compound; symmetry; system; theory; remark; highest zone-center phonon [cm-1]; expt.
GeSi; P3m1; under uniaxial strain of +2% in the [0001] direction, other dimensions fixed; GGA-PBEsol; without LO-TO splitting; 468; Si0.5Ge0.5 (diamond-type random alloy, Fd-3m): highest zone-centre phonon = 490 cm⁻¹ (film, 300 K, Raman scattering)
W₂MoSi₆ (tungsten molybdenum silicide); C2/m; -; SevenNet-l3i5 (machine-learned potential); without LO-TO splitting; 481; -
Cd₄SeTe₃; P-43m; +3% equibiaxial strain in (111); Stillinger-Weber (force field); without LO-TO splitting; 220; -
Ga2AlAs3; Imm2; +1.5% biaxial strain in the (001) plane; PET-OMat-S (machine-learned potential); without LO-TO splitting; 337; -
TlAuP2; R3m; -; GGA-PBEsol; without LO-TO splitting; 287; -
δ′-NNb; -; +2% axial strain in the [0001] direction; GGA-PBE; without LO-TO splitting; 617; -
Co2GeSi; P4/mmm; -; SevenNet-l3i5 (machine-learned potential); "doubtful: it relaxed to a cell whose proportions differ from the given one's by over 8%; without LO-TO splitting"; 325; -
Al₄SSeTe₂; P3m1; -1.6% equibiaxial strain in (0001); PBE+D3(BJ); without LO-TO splitting; 462; -
InGaSe₂ (indium gallium selenide); P-3m1; under biaxial strain of +2.4% in the (0001) plane, other dimensions fixed; PBE+D3(BJ); without LO-TO splitting; 252; -
ClNNi₂; P-4m2; -; PET-OMat-S (machine-learned potential); without LO-TO splitting; 650; -
delta-NW; -; -; PET-OMAD-S (machine-learned potential); without LO-TO splitting; 470; -
La2Co3AuSi4; P-4m2; -; SevenNet-0 (machine-learned potential); without LO-TO splitting; 344; -
HfZr3N4; Pm-3m; -; PET-OMAD-S (machine-learned potential); without LO-TO splitting; 514; -
Be₄CdSSe₄; Imm2; -; PET-MAD-S 1.6 (machine-learned potential); without LO-TO splitting; 561; -
LiPdGa₂ intermetallic; Fm-3m; under biaxial strain of +2.4% in the (001) plane, other dimensions fixed; GGA-PBEsol; without LO-TO splitting; 343; -
Ga3BP4; R3m; -; GFN1-xTB (tight binding); without LO-TO splitting; 647; -
HfZrS₄ (hafnium zirconium sulfide); P2/m; +2% equibiaxial strain in (100); PBE+D3(BJ); without LO-TO splitting; 318; -
MgH2O2; -; sheet; PBEsol+U; without LO-TO splitting; 3838; -
MgCu2; Fd-3m; at 15 GPa; SevenNet-l3i5 (machine-learned potential); without LO-TO splitting; 393; -
Na₆OSi; P-6m2; -; SevenNet-l3i5 (machine-learned potential); without LO-TO splitting; 311; -
ZrTiSi₂ (zirconium titanium silicide); Pmmm; -; PET-OMat-S (machine-learned potential); without LO-TO splitting; 372; -
Sn3Bi2; P-3m1; -; GGA-PBEsol; without LO-TO splitting; 106; -
Ge₂Si₃Sn; P3m1; +3.6% equibiaxial strain in (0001); GGA-PBEsol; without LO-TO splitting; 400; -
KScSn₂O₆ (potassium scandium tin oxide); Amm2; -; SevenNet-0+D3(BJ) (machine-learned potential); without LO-TO splitting; 753; -
ZrS₂ (zirconium sulfide); -; isolated sheet, both in-plane lattice constants changed by +2%; GGA-PBE; without LO-TO splitting; 318; -
N₃PSn; Amm2; -; LDA; without LO-TO splitting; 1073; -
CMgN₂; R-3m; -; GGA-PBE; without LO-TO splitting; 2120; -
Rb₂PdC₂ (rubidium palladium carbide); P-3m1; under biaxial strain of +1.5% in the (0001) plane, other dimensions fixed; GGA-PBE; without LO-TO splitting; 1821; unstrained Rb2PdC2 (P-3m1): highest zone-centre phonon = 1842 cm⁻¹ (powder, Raman)
MoOS; F-43m; shear strain of +3.6% between the [001] and [110] directions; PET-OMat-S (machine-learned potential); without LO-TO splitting; 395; -
Pb2SiC; Cm; -; MACE-MPA-0 (machine-learned potential); without LO-TO splitting; 731; -
NbCu₅ intermetallic; R-3c; -; MACE-MPA-0 (machine-learned potential); without LO-TO splitting; 223; -
LuTaO₄ (lutetium tantalum oxide); I-4m2; -; GGA-PBE; without LO-TO splitting; 688; -